Simulation summary

Crystal	Space group	Case	Method	Result	experimental value
monoclinic O4Sn3	P21/c	two-dimensional (2D) nanosheet, layer count 1	BEEF-vdW	computed Eg (direct) 2.853 eV	-
OsRuP4	P2/m	(110) surface, 5.0 Å film	HSEsol+SOC	computed Eg (direct) 0.933 eV	-
(111) cubic CrH6Sc2 surface	Fm-3m	film thickness 11.2 Å	HISS	computed Eg (direct) 1.926 eV	-
MgZn4Se4Te	Imm2	(010) surface, 4.1 Å film	HSE12	computed Eg (direct) 3.272 eV	-
(010) monoclinic ordered PbS0.25Se0.75 surface	C2/m	film thickness 4.3 Å	DFT-PBEsol	computed Eg (direct) 1.648 eV	-
wurtzite-stannite CdGeLi2S4	-	-	TASK	computed Eg (direct) 3.789 eV	band gap 3.1 eV (powder, diffuse reflectance)
(001) monoclinic LaO4Sb surface	C2/c	film thickness 8.2 Å	DFT-PBEsol	computed Eg (direct) 2.009 eV	-
(110) tetragonal Ba3N2OZn surface	P4/mmm	film thickness 8.6 Å	DFT-PBEsol	computed Eg (direct) 0.439 eV	-
(010) triclinic Hf3Lu4O12 surface	P-1	film thickness 12.1 Å	DFT-HSE06	computed Eg (direct) 5.325 eV	-
RbZnI3	C2/m	(001) surface, 5.8 Å film	HSEsol	computed Eg (direct) 4.740 eV	-
Bi2PoSe2	R3m	sheet, 2 layers	vdW-DF-C09	computed Eg (direct) 0.401 eV	-
(100) orthorhombic ordered Mg0.4Zn0.6S surface	Imm2	film thickness 5.8 Å	HISS	computed Eg (direct) 4.341 eV	-
(110) tetragonal ordered Hg0.5Zn0.5Te surface	I-42d	film thickness 8.9 Å	DFT-HSE06	computed Eg (direct) 1.854 eV	-
shcherbinaite (O5V2)	-	(100) face, film thickness 8.8 Å	DFT-PBEsol	computed Eg (direct) 1.507 eV	bulk O5V2 (Pmmn): smallest direct gap 2.3 eV (powder, diffuse reflectance)
InBN2	I-42d	(110) surface, 6.3 Å film	HSEsol	computed Eg (direct) 2.142 eV	-
Ca4BiTe2I	I4/mmm	(100) surface, 9.5 Å film	DFT-HSE06	computed Eg (direct) 1.824 eV	-
ordered Cs0.8K0.2H	-	(11-20) slab, thickness ≈ 9 Å, indices referred to the ordered cell, Rb substituted for the outermost Cs	HSEsol	computed Eg (direct) 3.158 eV	-
(100) tetragonal Al2CaTe4 surface	P4/nbm	film thickness 4.0 Å	DFT-r2SCAN	computed Eg (direct) 2.490 eV	-
(010) monoclinic AlGaNSb surface	Cc	film thickness 11.2 Å	HISS+SOC	computed Eg (direct) 1.628 eV	-
(100) orthorhombic Cs2SbTl surface	Imm2	film thickness 9.2 Å	HISS+SOC	computed Eg (direct) 1.119 eV	-
(100) monoclinic MgPbSe2 surface	C2/m	film thickness 4.0 Å	MS1	computed Eg (direct) 2.458 eV	-
(100) tetragonal Ag2KO4V surface	I-42m	film thickness 14.5 Å	DFT-HSE06	computed Eg (direct) 2.657 eV	-
orthorhombic NbPt2ScSn2	Pmn21	-	DFT-r2SCAN	computed Eg (direct) 0.985 eV	-
(10-11) trigonal Sb2Se6Sn3 surface	P-31m	film thickness 9.3 Å	DFT-HSE06	computed Eg (direct) 1.044 eV	-
(100) tetragonal F3Li2Rb surface	I4/mmm	film thickness 5.8 Å	HISS	computed Eg (direct) 8.405 eV	-
AsP	R-3m	sheet, 1 layer	HSE06+D3(BJ)	computed Eg (direct) 2.913 eV	bulk P0.5As0.5 (alloy, Cmce): band gap 0.26 eV (absorption edge from polarised infrared reflection)
monoclinic Mo2S4Te2W	Cm	two-dimensional (2D) nanosheet, thickness of 2 layers	HSE06+D3	computed Eg (direct) 1.990 eV	-
Li2HgSiSe4	I-42m	(100) surface, 14.3 Å film	DFT-HSE06	computed Eg (direct) 1.691 eV	-
tetragonal Cd2P2Ra	I4/mmm	-	sX-LDA	computed Eg (direct) 0.683 eV; mh* (harmonic average over directions) 0.177 m_0	-
SiBiTe3	P-31m	-	HSEsol	computed Eg (direct) 1.302 eV	SiBiTe3 (R-3): band gap 0.25 eV (infrared absorption edge)
RbNaSe	P4/nmm	-	MGGAC	computed Eg (direct) 3.389 eV	-
KTaO3	C2/c	(110) surface, 7.8 Å film	DFT-HSE06	computed Eg (direct) 4.968 eV	bulk KTaO3 (Pm-3m): smallest direct gap 4.35 eV (single crystal, spectroscopic ellipsometry)